[HSE06] orthorhombic BiPS4 in Ibca, orthorhombic: lattice parameter a = 11.237 Å, unit cell dimension b = 10.715 Å, cell length c = 20.052 Å; vs expt.: a = 10.601, b = 11.112, c = 19.661 Å (diffraction, on the paper's own axes)
[PBE] cubic lithium platinum boride (Li2Pt3B) in P4_332, cubic: lattice parameter a = 6.831 Å; vs expt.: a = 6.755 Å (filled β-Mn type)
[revPBE+D3] α-SbO2: lattice parameter a = 5.478 Å, unit cell dimension b = 4.841 Å, cell length c = 11.844 Å; vs expt.: a = 5.456, b = 4.814, c = 11.787 Å (diffraction, on the paper's own axes)
[rVV10] eitelite Na2MgC2O6: lattice parameter a = 4.961 Å, cell length c = 16.368 Å; vs expt.: a = 4.946, c = 16.422 Å (diffraction)
[PBE+D3] szomolnokite (FeSO4·H2O) in C2/c (remark: D3 may have made this false): lattice parameter a = 6.941 Å, unit cell dimension b = 7.711 Å, cell length c = 7.636 Å, lattice parameter β = 116.05 degrees; vs expt.: a = 7.04, b = 7.576, c = 7.745 Å (single crystal, 113 K, single-crystal XRD, on the paper's own axes)
[vdW-DF3-opt2] alpha-MgH2: lattice parameter a = 4.496 Å, cell length c = 2.999 Å; vs expt.: a = 4.518, c = 3.023 Å (300 K, synchrotron powder XRD)
[r2SCAN+D4] orthorhombic Zn2BaAs2: lattice parameter a = 9.980 Å, unit cell dimension b = 4.231 Å, cell length c = 10.839 Å; vs expt.: a = 10.01, b = 4.246, c = 10.91 Å (diffraction, on the paper's own axes)
[r2SCAN+D3] hexagonal terbium indium oxide (TbInO3) in P6_3cm, hexagonal: lattice parameter a = 6.294 Å, cell length c = 12.253 Å; vs expt.: a = 6.319, c = 12.295 Å (hexagonal YMnO3 type)